Computed values

Task: estimate the PBEsol result for BeMn$_{3}$Se$_{4}$ (beryllium manganese selenide) (space group Cm).
Answer: v$_{L}$ (polycrystal) 3.939 km/s, polycrystalline shear wave velocity 1.830 km/s and Debye temperature from elastic constants 221.6 K

Q: What does PBEsol give for intermetallic RuIr$_{7}$ (space group Fm$\bar{3}$m)?
A: The v$_{L}$ (polycrystal) is 5.764 km/s, the polycrystalline shear wave velocity is 3.400 km/s and the Debye temperature from elastic constants is 465.9 K.

Task: estimate the PET-OMat-S (machine-learned potential) result for AuCu7 (space group Fm-3m).
Answer: v$_{L}$ (polycrystal) 4.362 km/s, polycrystalline shear wave velocity 2.026 km/s and Debye temperature from elastic constants 291.4 K

Q: What does PBEsol give for intermetallic Ca$_{2}$Zn$_{3}$ (space group Immm)?
A: The v$_{L}$ (polycrystal) is 4.356 km/s, the polycrystalline shear wave velocity is 2.480 km/s and the Debye temperature from elastic constants is 293.7 K.

Task: estimate the PET-OMat-S (machine-learned potential) result for intermetallic LuCu$_{4}$In (space group F$\bar{4}$3m).
Answer: v$_{L}$ (polycrystal) 4.177 km/s, polycrystalline shear wave velocity 2.352 km/s and Debye temperature from elastic constants 313.4 K
When it is measured, the Debye temperature is 305 K (calorimetric, relaxation calorimetry).

Task: estimate the PET-MAD-S 1.6 (machine-learned potential) result for K2SF6 (space group Fm-3m).
Answer: v$_{L}$ (polycrystal) 3.726 km/s, polycrystalline shear wave velocity 2.051 km/s and Debye temperature from elastic constants 276.7 K

Q: What does MACE-MPA-0 (machine-learned potential) give for intermetallic Sr$_{2}$AgGa (space group Fm$\bar{3}$m)?
A: The v$_{L}$ (polycrystal) is 3.316 km/s, the polycrystalline shear wave velocity is 1.973 km/s and the Debye temperature from elastic constants is 206.8 K.

Task: estimate the PET-OMAD-S (machine-learned potential) result for Ti6InPb (space group Pm-3).
Answer: v$_{L}$ (polycrystal) 4.542 km/s, polycrystalline shear wave velocity 2.068 km/s and Debye temperature from elastic constants 266.9 K

Task: estimate the PET-OMAD-S (machine-learned potential) result for intermetallic IrRhCdGa (space group F$\bar{4}$3m).
Answer: v$_{L}$ (polycrystal) 4.557 km/s, polycrystalline shear wave velocity 2.134 km/s and Debye temperature from elastic constants 291.1 K

Task: estimate the MACE-MPA-0 (machine-learned potential) result for intermetallic ScHfRuFe (space group F$\bar{4}$3m).
Answer: v$_{L}$ (polycrystal) 5.318 km/s, polycrystalline shear wave velocity 2.893 km/s and Debye temperature from elastic constants 380.4 K

Q: What does PBEsol give for Sr$_{3}$Ca$_{3}$Co$_{2}$CuAl$_{3}$ (space group Cm)?
A: The v$_{L}$ (polycrystal) is 3.594 km/s, the polycrystalline shear wave velocity is 1.772 km/s and the Debye temperature from elastic constants is 192.7 K.

Q: What does PBEsol give for Sr2MgIn3 (space group Cm)?
A: The v$_{L}$ (polycrystal) is 3.637 km/s, the polycrystalline shear wave velocity is 2.142 km/s and the Debye temperature from elastic constants is 229.8 K.